| formula | symmetry | case | experiment | theory | remark | result |
|---|---|---|---|---|---|---|
| Ge1 N4 Si2 | Pm | under biaxial strain of -2.4% in the (100) plane, other dimensions fixed | - | DFT (PBE) | doubtful | mh* (harmonic average over directions) 8.899 mₑ; energy difference ΔE with respect to the unstrained lattice 22.82 meV atom⁻¹ |
| GeC7 | P-43m | -1% biaxial strain in the (001) plane | - | DFT (r2SCAN) | - | mh* (harmonic average over directions) 0.326 mₑ; energy difference ΔE with respect to the unstrained lattice 3.662 meV atom⁻¹; average in-plane stress (tensile positive) -8.353 GPa |
| Li4 O10 Si2 Ti1 Zr1 | P4mm | - | - | PW91+U | - | mh* (harmonic average over directions) 1.558 mₑ |
| Ca1 O4 Zn3 | I-42m | - | - | DFT (PBEsol) | - | mh* (harmonic average over directions) 1.062 mₑ; isotropic shear modulus μ (Hill approximation) 29.00 GPa; Hill Young's modulus EH 80.74 GPa; single-crystal elastic constant C11 152.3 GPa; single-crystal elastic constant C12 114.9 GPa |
| cubic BaTiO₃ | - | +1% [110] uniaxial strain | - | DFT (r2SCAN) | doubtful | mh* (harmonic average over directions) 1.195 mₑ |
| Ba1 Mg1 O6 Sr1 Te1 | F-43m | - | - | DFT (r2SCAN) | - | mh* (harmonic average over directions) 1.210 mₑ |
| Nb2 O10 Ta1 V1 | P-4 | -2.4% (001) biaxial strain | - | DFT (PBE) | - | mh* (harmonic average over directions) 1.834 mₑ |
| Cd1 F2 | Pbcn | - | - | GLLB-SC | doubtful | mh* (harmonic average over directions) 3.253 mₑ |
| Mo2 Se3 Te1 | Imm2 | - | - | r2SCAN+rVV10 | - | mh* (harmonic average over directions) 1.091 mₑ |
| BaSrTi2O6 | Fm-3m | - | - | DFT (PBEsol) | doubtful | mh* (harmonic average over directions) 1.106 mₑ |
| hexagonal La₂O₃ | P-3m1 | - | - | DFT (PBE) | doubtful | mh* (harmonic average over directions) 2.059 mₑ |
| Mg1 S3 Zr1 | P1 | - | - | mBJ | - | mh* (harmonic average over directions) 1.466 mₑ |
| Cs2 O3 Pb1 | Cmcm | under biaxial strain of +3% in the (001) plane, other dimensions fixed | - | DFT (PBEsol) | doubtful | mh* (harmonic average over directions) 2.718 mₑ; energy difference ΔE with respect to the unstrained lattice 9.949 meV atom⁻¹ |
| Ca3Mn2O7 | Cmcm | -3.6% uniaxial strain along [001] | - | DFT (r2SCAN) | - | mh* (harmonic average over directions) 1.817 mₑ; largest local magnetic moment (spin contribution) 2.616 μ_B |
| 2H delafossite AlCuO₂ | - | pressurized to 3 GPa | AlCuO2 (delafossite 3R, R-3m) at ambient pressure: hole mass = 0.9 m_e (single crystal, in the basal plane, 300 K, ARPES) | DFT (PBEsol) | doubtful | mh* (harmonic average over directions) 4.367 mₑ |
| In1 Sb1 Se3 | R3m | - | - | DFT (LDA) | - | mh* (harmonic average over directions) 0.287 mₑ |
| Cl1 H1 Sr1 | P6₃/mmc | - | - | DFT (PBE) | doubtful | mh* (harmonic average over directions) 0.847 mₑ |
| In1 O3 Sc1 | R32 | - | - | vdW-DF-cx | doubtful | mh* (harmonic average over directions) 1.436 mₑ |
| Se4 Sn1 Zr1 | I-4 | - | - | DFT (PBE) | - | mh* (harmonic average over directions) 0.924 mₑ |
| Hf2 O9 Pb3 Sn1 | P4/mmm | - | - | vdW-DF2 | - | mh* (harmonic average over directions) 1.797 mₑ |
| Ge3 O8 Sn1 | C2/m | - | - | DFT (LDA) | - | mh* (harmonic average over directions) 1.305 mₑ |
| Al3 In2 N8 Sc3 | C2/m | - | - | DFT (PBEsol) | doubtful: the differences between the cells may be largely numerical noise or rounding | mh* (harmonic average over directions) 0.501 mₑ |
| Y2GeO5 | C2/c | - | - | DFT (PBE) | doubtful | mh* (harmonic average over directions) 1.984 mₑ |
| SrZnSn2O6 | R3 | on the lattice of ZnCdSn2O6 | - | DFT (PBE) | doubtful | mh* (harmonic average over directions) 1.747 mₑ |
| Se1 Te1 W1 | - | freestanding sheet | - | r2SCAN+rVV10 | - | mh* (harmonic average over directions) 0.443 mₑ |
| Cl1 Li1 P1 Y1 | R3m | +0.75% (0001) biaxial strain | - | PBE+D3(BJ) | - | mh* (harmonic average over directions) 1.750 mₑ; energy difference ΔE with respect to the unstrained lattice 0.623 meV atom⁻¹; average in-plane stress (tensile positive) 0.829 GPa |
| F4 Mn1 Ni1 | Cmmm | under biaxial strain of +2% in the (001) plane, other dimensions fixed | - | DFT (PBEsol) | doubtful | mh* (harmonic average over directions) 2.993 mₑ |
| Al1 Ga2 Lu1 O6 | R3 | +2% strain along the [0001] axis, no transverse cell relaxation | - | DFT (PBE) | - | mh* (harmonic average over directions) 2.148 mₑ; energy difference ΔE with respect to the unstrained lattice 3.060 meV atom⁻¹; stress along the uniaxial loading direction (positive for tension) 4.925 GPa |
| F6 In1 Sc1 | P-3m1 | using the YScF₆ cell parameters | - | DFT (PBE) | doubtful | mh* (harmonic average over directions) 5.091 mₑ |
| Ge4 S1 Se7 | C2 | under biaxial strain of +1.5% in the (010) plane, other dimensions fixed | - | r2SCAN+D3(BJ) | doubtful | mh* (harmonic average over directions) 0.559 mₑ |
| CsTlCl3 | Fm-3m | -1% biaxial strain in the (001) plane | - | DFT (r2SCAN) | - | mh* (harmonic average over directions) 0.584 mₑ; energy difference ΔE with respect to the unstrained lattice 1.347 meV atom⁻¹; average in-plane stress (tensile positive) -0.504 GPa |
| TlF | Fm-3m | - | - | rVV10 | - | mh* (harmonic average over directions) 0.474 mₑ |